chalcopyrite CuGaSe2, ε_biax = -0.75% in the (001) plane by DFT (LDA) -> cell volume per atom 21 Å3/atom; vs measured: unstrained CuGaSe2 (I-42d): volume = 21.76 Å³/atom (293 K, diffraction)
La2RuTiO6 (Fm-3m), at p = 10 GPa by DFT (LDA) -> cell volume per atom 11 Å3/atom
V2InC (P6_3/mmc) by LAK -> cell volume per atom 14 Å3/atom
Cr3NiBi4 (P-3m1) by DFT (r2SCAN) -> cell volume per atom 23 Å3/atom
AuCuSn2 (P-3m1), +3% biaxial strain in the (10-10) plane by PET-MAD-S 1.6 (machine-learned potential) -> cell volume per atom 21 Å3/atom
VS2 (R3m) by PBE+D3(BJ) -> cell volume per atom 16 Å3/atom
cubic SrCoO3 by SevenNet-l3i5 (machine-learned potential) -> cell volume per atom 12 Å3/atom; vs measured: volume = 11.23 Å³/atom (diffraction)
Pt4GeSi (P-6m2), at 2.5 GPa by PET-MAD-S 1.6 (machine-learned potential) -> cell volume per atom 15 Å3/atom